First-principles data

GGA-PBEsol predicts that a neutral H interstitial in Ru (Fm-3m) (27-atom cell, from the pure elements) has a defect formation energy of -0.1 eV. PBE+D3 predicts that a two-dimensional structure of lanthanum tritelluride (Cmcm) (2 layers) has a work function of 5.2 eV. Experiment gives LaTe3 (Cmcm) a work function of 4.7 eV (film, 20 nm, (010) face, Kelvin probe force microscopy immediately after exfoliation). LDA gives the point defect W_Sn in ReSnS3Se (P3m1) (1 in 4) a density of states within about 0.4 eV of the Fermi level of 0.480 states/eV per atom. MACE-MPA-0 (machine-learned potential) predicts that YGaO3 (R3c) has a shear modulus (Hill average) of 61.36 GPa, a Young's modulus (Hill average) of 157.6 GPa, an elastic constant C11 of 278.4 GPa, an elastic constant C12 of 140.0 GPa, an elastic constant C13 of 67.79 GPa and an elastic constant C33 of 121.1 GPa. PBE+D3(BJ) gives diphosphorus triselenide (C2/m) a bulk modulus of 31 GPa. r²SCAN gives a neutral Si vacancy in A15 V3Si (Pm-3n) (32-atom cell, Si-rich) a defect formation energy of 5.2 eV. AM05 gives L10 PtNi a net moment of 0.5 μB/atom. Experiment gives PtNi (disordered, Fm-3m) a saturation moment per atom of 0.25 μB (disordered, vibrating sample magnetometer). GGA-PBEsol gives the (101) surface of Ni2TlS2 (I4/mmm) (10.7 Å film) a surface energy of 0.5 J/m2. GGA-PBEsol gives In4CuMn (I422) (remark: not the ground state) a net moment of 0.4 μB/atom. HSE predicts that silver tantalate (R-3c) has a calculated band gap of 3.3 eV. SevenNet-0+D3(BJ) (machine-learned potential) gives the (11-20) surface plane of Al3ScN4 (P3m1) (8.0 Å film) a surface energy of 2.0 J/m2. optB88-vdW gives a neutral W-on-Se antisite (next to 3 Nb) in NbWSe4 (P-6m2) (24-atom cell, from the pure elements) (remark: doubtful: it includes the strain energy of another functional's geometry) a defect formation energy of 4.3 eV.